Calculated properties

Pd2 Ta1 (#71)
functional: PET-OMAD-S (machine-learned potential)
isotropic shear modulus μ (Hill approximation): 78.96 GPa
aggregate Young's modulus Y (VRH): 211.1 GPa
ν$_H$: 0.337
speed of sound (longitudinal, polycrystalline): 4.743 km s⁻¹
polycrystalline transverse sound velocity: 2.353 km s⁻¹
Debye temperature (elastic): 316.8 K

Al4 N1 P3 (#160)
functional: PET-MAD-S 1.6 (machine-learned potential)
isotropic shear modulus μ (Hill approximation): 50.93 GPa
aggregate Young's modulus Y (VRH): 129.9 GPa
elastic stiffness constant C$_{11}$: 157.6 GPa
elastic stiffness constant C$_{12}$: 69.19 GPa
elastic stiffness constant C$_{13}$: 48.78 GPa
elastic stiffness constant C$_{33}$: 223.5 GPa

C2 Hf1 Mo1 W1 (#160)
functional: PET-MAD-S 1.6 (machine-learned potential)
isotropic shear modulus μ (Hill approximation): 131.8 GPa
aggregate Young's modulus Y (VRH): 335.2 GPa
elastic stiffness constant C$_{11}$: 405.8 GPa
elastic stiffness constant C$_{12}$: 142.7 GPa
elastic stiffness constant C$_{13}$: 171.2 GPa
elastic stiffness constant C$_{33}$: 424.4 GPa

ordered Sc$_{0.5}$Al$_{0.5}$N (#115)
functional: PBEsol
isotropic shear modulus μ (Hill approximation): 58.17 GPa
aggregate Young's modulus Y (VRH): 156.6 GPa
elastic stiffness constant C$_{11}$: 295.4 GPa
elastic stiffness constant C$_{12}$: 66.00 GPa
elastic stiffness constant C$_{13}$: 144.0 GPa

Sn3Si5 (P-4m2)
functional: PBEsol
isotropic shear modulus μ (Hill approximation): 41.17 GPa
aggregate Young's modulus Y (VRH): 102.7 GPa
elastic stiffness constant C$_{11}$: 127.9 GPa
elastic stiffness constant C$_{12}$: 28.65 GPa
elastic stiffness constant C$_{13}$: 47.61 GPa
elastic stiffness constant C$_{33}$: 107.3 GPa

As2 Ca1 Cd2 (#164)
functional: PET-OMAD-S (machine-learned potential)
isotropic shear modulus μ (Hill approximation): 29.61 GPa
aggregate Young's modulus Y (VRH): 75.07 GPa
elastic stiffness constant C$_{11}$: 107.3 GPa
elastic stiffness constant C$_{12}$: 41.61 GPa
elastic stiffness constant C$_{13}$: 29.78 GPa
elastic stiffness constant C$_{33}$: 76.89 GPa

Ba2 Mg1 S6 W1 (#225)
functional: PET-MAD-S 1.6 (machine-learned potential)
isotropic shear modulus μ (Hill approximation): 33.67 GPa
aggregate Young's modulus Y (VRH): 86.42 GPa
elastic stiffness constant C$_{11}$: 116.9 GPa
elastic stiffness constant C$_{12}$: 41.30 GPa
elastic stiffness constant C$_{44}$: 31.17 GPa
ν$_H$: 0.283

Hg1 O2 Sr1 (#166)
functional: PBEsol
isotropic shear modulus μ (Hill approximation): 15.19 GPa
aggregate Young's modulus Y (VRH): 42.14 GPa
elastic stiffness constant C$_{11}$: 77.89 GPa
elastic stiffness constant C$_{12}$: 34.14 GPa
elastic stiffness constant C$_{13}$: 50.74 GPa

MgLiBi (F-43m)
functional: PET-OMAD-S (machine-learned potential)
isotropic shear modulus μ (Hill approximation): 17.24 GPa
aggregate Young's modulus Y (VRH): 45.03 GPa
elastic stiffness constant C$_{11}$: 51.95 GPa
elastic stiffness constant C$_{12}$: 32.12 GPa
elastic stiffness constant C$_{44}$: 24.96 GPa
ν$_H$: 0.306

wurtzite ZnS (P63mc), +1% uniaxial strain along [0001]
functional: PBEsol
isotropic shear modulus μ (Hill approximation): 34.08 GPa
aggregate Young's modulus Y (VRH): 89.18 GPa
elastic stiffness constant C$_{11}$: 125.8 GPa
elastic stiffness constant C$_{12}$: 59.03 GPa
elastic stiffness constant C$_{13}$: 44.79 GPa
lab value: unstrained ZnS (P63mc): shear modulus = 33.3 GPa (single crystal), Young's modulus = 87.3 GPa (single crystal), C11 = 122 GPa (single crystal, ultrasonic), C12 = 66.3 GPa, C13 = 50.9 GPa

anatase-type tin(IV) oxide
functional: PBEsol
isotropic shear modulus μ (Hill approximation): 50.01 GPa
aggregate Young's modulus Y (VRH): 135.2 GPa
elastic stiffness constant C$_{11}$: 291.8 GPa
elastic stiffness constant C$_{12}$: 71.62 GPa
elastic stiffness constant C$_{13}$: 113.2 GPa
lab value: SnO2 (P42/mnm): Young's modulus = 233 GPa; SnO2 (rutile, P42/mnm): shear modulus = 101.67 GPa (298 K, Hill average from single-crystal constants, ultrasonic pulse)

K1 S2 Y1 (#166), +0.75% isotropic strain within the (0001) plane
functional: PBEsol
isotropic shear modulus μ (Hill approximation): 29.72 GPa
aggregate Young's modulus Y (VRH): 73.19 GPa
elastic stiffness constant C$_{11}$: 94.31 GPa
elastic stiffness constant C$_{12}$: 24.41 GPa
elastic stiffness constant C$_{13}$: 24.89 GPa

ordered NaBr$_{0.75}$Cl$_{0.25}$ (#221)
functional: PET-OMAD-S (machine-learned potential)
isotropic shear modulus μ (Hill approximation): 12.85 GPa
aggregate Young's modulus Y (VRH): 32.23 GPa
highest Γ-point phonon frequency of the simulation cell: 161.3 1/cm
mixing energy relative to NaCl and NaBr in the Fm$\bar{3}$m structure: 7.926 meV atom⁻¹
ν$_H$: 0.254
speed of sound (longitudinal, polycrystalline): 3.587 km s⁻¹

Al1 Ni1 Ru1 Ta1 (#99)
functional: MACE-MPA-0 (machine-learned potential)
remark: doubtful: it relaxed to a cell whose proportions differ from the given one's by over 8%
isotropic shear modulus μ (Hill approximation): 76.37 GPa
aggregate Young's modulus Y (VRH): 203.8 GPa
elastic stiffness constant C$_{11}$: 292.1 GPa
elastic stiffness constant C$_{12}$: 163.9 GPa
elastic stiffness constant C$_{13}$: 168.4 GPa
elastic stiffness constant C$_{33}$: 263.2 GPa

ordered K$_{0.5}$Na$_{0.5}$F (#123)
functional: PBEsol
isotropic shear modulus μ (Hill approximation): 21.98 GPa
aggregate Young's modulus Y (VRH): 55.46 GPa
highest Γ-point phonon frequency of the simulation cell: 292.4 1/cm
mixing energy relative to NaF and KF in the Fm$\bar{3}$m structure: 69.08 meV atom⁻¹
ν$_H$: 0.261
speed of sound (longitudinal, polycrystalline): 5.127 km s⁻¹

potassium bromoplatinite (#123)
functional: PBEsol
isotropic shear modulus μ (Hill approximation): 6.91 GPa
aggregate Young's modulus Y (VRH): 17.46 GPa
elastic stiffness constant C$_{11}$: 27.85 GPa
elastic stiffness constant C$_{12}$: 5.11 GPa
elastic stiffness constant C$_{13}$: 6.49 GPa